Calculated properties

Task: estimate the GFN1-xTB (tight binding) result for MoSSe (space group P-6m2, No. 187) (biaxially strained by +1.5% in the (0001) plane, cell otherwise fixed) (remark: doubtful: it relaxed to a cell whose proportions differ from the given one's by over 8%).
Answer: ΔE vs. the undeformed cell 4.505 meV per atom and average in-plane stress (σ_xx + σ_yy)/2 (tensile > 0) 2.452 GPa

Q: What does DFT (PBE) give for GdPtHgCd (space group F-43m)?
A: The single-crystal elastic constant C12 is 75.51 GPa, the single-crystal elastic constant C44 is 19.44 GPa and the largest local spin magnetic moment μ_spin is 6.970 μ_B.

Task: estimate the DFT (PBEsol) result for alpha-quartz SiO2 (space group P3221).
Answer: conduction-band effective mass 0.50 mₑ
Measurements on SiO2 (amorphous) find an electron mass of 0.5 m_e (film, tunnelling effective mass, thermally grown thin oxide, Fowler-Nordheim tunnelling).

Task: estimate the SevenNet-l3i5 (machine-learned potential) result for TaNb3Se8 (space group P2/m) (+1.5% biaxial strain in the (100) plane).
Answer: ΔE vs. the undeformed cell 3.756 meV per atom and average in-plane stress (σ_xx + σ_yy)/2 (tensile > 0) 1.740 GPa

Task: estimate the rSCAN result for ordered Sc0.75In0.25N (space group C2/m, No. 12).
Answer: calculated min. direct gap 1.096 eV

Q: What does PBE0 give for Mg2Cd2Se3Te (space group P3m1) (+3.6% biaxial strain in the (0001) plane)?
A: The calculated min. direct gap is 2.521 eV.

Task: estimate the DFT (PBEsol) result for wurtzite cadmium sulphide (space group P6_3mc, No. 186).
Answer: volume per atom 24.8 Å³ per atom
In experiments on it, the volume is 25.12 Å³/atom (diffraction).

Task: estimate the PET-OMat-S (machine-learned potential) result for rock salt boron nitride (remark: doubtful: it includes the strain energy of another functional's geometry).
Answer: formation energy per atom 0.52 eV per atom
As measured, BN (c-BN (cubic)) has a formation enthalpy of -266.8 kJ/mol, or -1.383 eV/atom (298 K, fluorine bomb calorimetry).

Task: estimate the DFT (PBEsol) result for Ca2HgB2O6 (space group R-3m) (remark: doubtful).
Answer: hole effective mass (harmonic mean over directions) 1.274 mₑ

Task: estimate the GFN1-xTB (tight binding) result for ordered Si0.25Ge0.75 (space group P-4m2, No. 115) (+2.4% equibiaxial strain in (001)).
Answer: lowest zone-center optical phonon frequency (negative if imaginary) 72.56 cm^-1

Task: estimate the LDA (VWN) result for pyrite-type ruthenium disulphide (starting from the P1 structure) (remark: doubtful: it includes the strain energy of another functional's geometry).
Answer: E − E_pyrite 0.040 meV per atom

Task: estimate the PET-OMat-S (machine-learned potential) result for VNb2MoSi8 (space group P4/mmm).
Answer: bulk modulus B 170 GPa

Q: What does DFT (PBEsol) give for ordered Hf0.5Zr0.5O2 (space group Pmmn, No. 59)?
A: The conduction-band effective mass is 0.89 mₑ.

Q: What does PBEsol0 give for Li2TiMoO6 (space group R-3, No. 148) (constrained to the Li2HfMoO6 lattice)?
A: The calculated min. direct gap is 3.636 eV.

Q: What does DFT (PBE) give for NiCu (space group P4/nmm, No. 129) (remark: doubtful: it includes the strain energy of another functional's geometry)?
A: The formation energy per atom is 0.04 eV per atom.

Task: estimate the DFT (PBE) result for Cd7Pb (space group P4/mmm, No. 123).
Answer: density of states within about 0.2 eV of the Fermi energy 0.378 states/eV per atom